Q: What does r2SCAN give for Sn6S3Te2Se (Cm)?
A: The compression modulus is 27 GPa.

Task: estimate the PET-OMat-S (machine-learned potential) result for CdZn3O4 (R-3m).
Answer: compression modulus 151 GPa

Q: What does HSE06 give for AlTi5 (Cmmm)?
A: The frequency of the lowest Γ-point optical mode (negative values denote imaginary frequencies) is 153.8 cm⁻¹.

As measured, AlPO4 (phase not stated) has an optical gap of 8.1 eV.
Task: estimate the HISS result for aluminum orthophosphate (P21).
Answer: computed energy gap 8.31 eV

Measurements on Bi2OS2 (P4/nmm) find an optical gap of 0.99 eV (from a Tauc plot that assumes a direct transition, at an unstated temperature, by diffuse reflectance, on a powder).
Task: estimate the LDA result for Bi2OS2 (P4/nmm).
Answer: computed smallest direct gap 0.796 eV

Task: estimate the r2SCAN result for B4P2AsSb (P-4m2) (-1.5% uniaxial strain along [001]).
Answer: mean transverse strain ε_trans 0.302 %

Q: What does HSE06 give for TlInSeCl6 (I-4) (-2.4% uniaxial strain along [001], other dimensions held)?
A: The computed energy gap is 2.76 eV.

Q: What does HISS give for CrGe4V3Zr4 (C2/m) (at a pressure of 10 GPa)?
A: The computed energy gap is 0.00 eV.

Q: What does HSE06 give for CInPt3 (Pm-3m)?
A: The frequency of the lowest Γ-point optical mode (negative values denote imaginary frequencies) is -56.51 cm⁻¹.

Task: estimate the PBEsol result for NbVWZr (F-43m).
Answer: N(E) within ~0.2 eV of EF 1.493 states/eV per atom, mean Fermi velocity ⟨vF⟩ 4.263 10⁵ m/s, shear modulus (VRH average) 40.84 GPa, Hill Young's modulus EH 114.1 GPa, second-order elastic constant C11 268.0 GPa and second-order elastic constant C12 142.0 GPa

Task: estimate the HSE06 result for Mg7Se2Te5 (R3m).
Answer: V/N 31.5 A^3/atom

As measured, Ga2Ru (Fddd) has a formation enthalpy of -123 kJ/mol, or -0.4249 eV/atom (powder, high-temperature direct synthesis calorimetry).
Q: What does PBEsol give for Ga2Ru (I4/mmm)?
A: The formation energy is -0.36 eV per atom.

Task: estimate the MACE-MPA-0 (machine-learned potential) result for Al3AuCa3Si2 (P-62m).
Answer: shear modulus (VRH average) 45.48 GPa, Hill Young's modulus EH 113.2 GPa, second-order elastic constant C11 117.4 GPa, second-order elastic constant C12 44.71 GPa, second-order elastic constant C13 48.22 GPa and second-order elastic constant C33 154.7 GPa

Task: estimate the PET-OMat-S (machine-learned potential) result for GePdTi (F-43m) (+1.5% biaxial strain parallel to (110), zero out-of-plane strain).
Answer: frequency of the lowest Γ-point optical mode (negative values denote imaginary frequencies) 189.2 cm⁻¹

Task: estimate the PBEsol result for BBaN3Sr2 (P4/mmm).
Answer: V/N 18.6 A^3/atom

Q: What does r2SCAN+rVV10 give for Li5Mn (Cmmm) (remark: not the ground state)?
A: The V/N is 19.0 A^3/atom.